Calculated properties

1. Ge3Si3N8 (C2), biaxial ε∥ = +1.5%, (100) plane: PET-OMAD-S (machine-learned potential) E(ε) − E(0) 4.367 meV per atom, average of the two in-plane principal stresses (tension taken as positive) 4.487 GPa
2. WMoS4 (C2/m), P = 6 GPa: PBE+rVV10L calculated band gap Eg 0.49 eV [experiment: WMoS4 (alloy, P63/mmc) at ambient pressure: band gap 1.4 eV (photoluminescence at ambient conditions)]
3. W2MoSi6 (C222), biaxial ε∥ = +1.6%, (100) plane: r2SCANh calculated minimum vertical band gap 1.080 eV
4. W2TeO9 (Cmmm), +4.5% [100]/[001] shear strain: SCAN (remark: doubtful) hole effective mass (harmonic mean over directions) 1.742 m_e
5. PbAl2ZrO6 (P4/mmm), P = 16 GPa: DFT (PBEsol) calculated band gap Eg 1.70 eV
6. SiSn (P63mc): LAK E_form 0.20 eV per atom
7. Cd3HgSe2Te2 (Pmm2), biaxial ε∥ = -1%, (001) plane: SCAN calculated minimum vertical band gap 0.322 eV
8. AgAlSSe (R3m), biaxial ε∥ = +3%, (0001) plane: DFT (PBE) unit cell dimension a 4.208 Å, lattice parameter c 19.56 Å, density ρ 4.082 g/cm³, mean distance to the closest neighbouring atom 2.361 Å, shortest S nearest-neighbour distance 2.174 Å, distance from S to its farthest first-shell neighbor 2.174 Å
9. SnSiO4 (P21), P = 5 GPa: DFT (PBEsol) distance from Si to its farthest first-shell neighbor 1.711 Å, ΔV/V -20.42 %
10. SnPtTe4, two-dimensional crystal: DFT (PBEsol) work function Φ 4.73 eV
11. TaTiCo6 (P-6m2): MACE-MPA-0 (machine-learned potential) (remark: without LO-TO splitting) highest-frequency Γ mode without LO–TO splitting 250 cm⁻¹
12. W8SiCN6 (Fmm2), uniaxial [100] strain of -2%: DFT (PBEsol) distance from C to its farthest first-shell neighbor 2.396 Å, ⟨ε⊥⟩ 0.671 %
13. In3Ga2P3As2 (Imm2), biaxial ε∥ = -1.5%, (010) plane: SevenNet-0 (machine-learned potential) volume 24.8 Å³/atom
14. Mo2NbN3 (P-6), uniaxial [0001] strain of +1.5%: MACE-MPA-0 (machine-learned potential) volume 11.1 Å³/atom
15. HfMoO5 (I4mm), P = 5 GPa: DFT (PBEsol) calculated band gap Eg 1.03 eV
16. SnCdO2 (P4mm), P = 3 GPa: DFT (PBE) calculated minimum vertical band gap 1.031 eV
17. TiIrPb (P-62m), P = 2 GPa: LAK average DOS within approximately ±0.2 eV of the Fermi level 0.784 states/eV per atom
18. PdNi3Si4 (Amm2): DFT (PBE) (remark: doubtful: it includes the strain energy of another functional's geometry) E_form -0.43 eV per atom
19. Ba2RuNbO6 (P4/mmm): DFT (PBEsol) average DOS within approximately ±0.2 eV of the Fermi level 0.323 states/eV per atom, near-EF spin polarization -16.29 %, highest spin magnetic moment among all atomic sites 0.724 μ_B
20. silicon(IV) oxide (SiO2) (P1): DFT-LDA (remark: doubtful) hole effective mass (harmonic mean over directions) 4.611 m_e
21. GaAl4Sb5 (R3m), +0.75% biaxial strain in the (0001) plane: DFT (PBE) unit cell dimension a 4.439 Å, lattice parameter c 53.72 Å, density ρ 4.274 g/cm³, mean distance to the closest neighbouring atom 2.699 Å, shortest Al nearest-neighbour distance 2.698 Å, distance from Al to its farthest first-shell neighbor 2.711 Å
22. zincblende gallium mononitride (F-43m), P = 4.5 GPa: GFN1-xTB (tight binding) volume 12.4 Å³/atom [experiment: GaN (P63mc) at ambient pressure: volume 11.52 Å³/atom (diffraction)]
23. CuBeAs (P63/mmc): DFT (PBE) volume 14.3 Å³/atom
24. MgPt (P213): WC average DOS within approximately ±0.2 eV of the Fermi level 0.403 states/eV per atom